CsNb3O2N4 (Immm)
functional: r²SCAN+rVV10
volume: 16.0 A^3/atom

lithium iodide (F-43m)
functional: hybrid DFT (HSE06)
volume: 43.6 A^3/atom
observed: LiI (Fm-3m): volume = 27.00 Å³/atom (diffraction)

Ba3Sr2As4 (Cmc2_1)
functional: DFT (r2SCAN)
volume: 33.2 A^3/atom

Sr2NiNbO6 (I4/mmm)
functional: DFT (r2SCAN)
volume: 12.2 A^3/atom

Li3Mn2RhP3 (P4/nmm)
functional: DFT (r2SCAN)
volume: 15.9 A^3/atom

LiCa2GdS4 (I4/mmm)
functional: DFT (r2SCAN)
volume: 22.2 A^3/atom

Ba2CaUO6 (P2_1/c)
functional: DFT-PBE
volume: 16.7 A^3/atom

antifluorite rubidium oxide
functional: DFT-PBE
volume: 27.0 A^3/atom
observed: volume = 25.52 Å³/atom (diffraction)

Li2ZnGe (F-43m)
functional: DFT-PBE
volume: 14.7 A^3/atom
observed: volume = 14.28 Å³/atom (diffraction)

CeMn3Ru4O12 (Im-3)
functional: r²SCAN+U
volume: 10.8 A^3/atom

Na3ScO3 (P6_3/mcm)
functional: DFT (r2SCAN)
volume: 14.5 A^3/atom

GaMo4Se8 (Imm2)
functional: DFT-PBE
volume: 20.9 A^3/atom
observed: volume = 20.20 Å³/atom (2 K, diffraction)

UIrPN (P4/nmm)
functional: DFT (r2SCAN)
volume: 15.3 A^3/atom

TlLaF6 (C2)
functional: DFT (r2SCAN)
volume: 13.0 A^3/atom

RbMnCrSe2 (I-4m2)
functional: hybrid DFT (HSE06)
volume: 25.8 A^3/atom

Ca2AsBr (R-3m)
functional: HSEsol
volume: 27.6 A^3/atom

KLiBeF4 (P31c)
functional: DFT (r2SCAN)
volume: 13.4 A^3/atom

Fr2TlBr5 (P4/mmm)
functional: r²SCAN+rVV10
volume: 41.6 A^3/atom

Sr2MoO4 (I4/mmm)
functional: r²SCAN+U
volume: 14.5 A^3/atom

cubic magnesium hexafluorozirconate
functional: DFT-PBE
volume: 16.4 A^3/atom

monoclinic GaAlO3 (C2/m)
functional: DFT (r2SCAN)
volume: 10.0 A^3/atom

PdTiF8 (C2)
functional: DFT (r2SCAN)
volume: 12.6 A^3/atom

LiRu2Si (Fm-3m)
functional: DFT (r2SCAN)
volume: 12.0 A^3/atom

monoclinic barium bismuthate (C2/m)
functional: hybrid DFT (HSE06)
volume: 16.4 A^3/atom
observed: volume = 16.35 Å³/atom (diffraction)

PbSnS2 (P4/mmm)
functional: DFT-PBE
volume: 26.1 A^3/atom

CuMn2(HAsO4)2(OH)2 (P2_1/c)
functional: DFT (r2SCAN)
volume: 10.9 A^3/atom

Ta2O5 (C2)
functional: DFT (r2SCAN)
volume: 11.2 A^3/atom
observed: Ta2O5 (Pmmm): volume = 12.73 Å³/atom (diffraction)

Ti4NiBe (P4/mmm)
functional: r²SCAN+rVV10
volume: 14.3 A^3/atom

AgSiBO4 (I-4)
functional: DFT (r2SCAN)
volume: 11.2 A^3/atom

BaAlSnBi (I4/mmm)
functional: DFT (r2SCAN)
volume: 32.1 A^3/atom

tribarium tungstate (P-1)
functional: DFT (r2SCAN)
volume: 16.7 A^3/atom

Ce2OBr (I-4m2)
functional: r²SCAN+rVV10
volume: 24.4 A^3/atom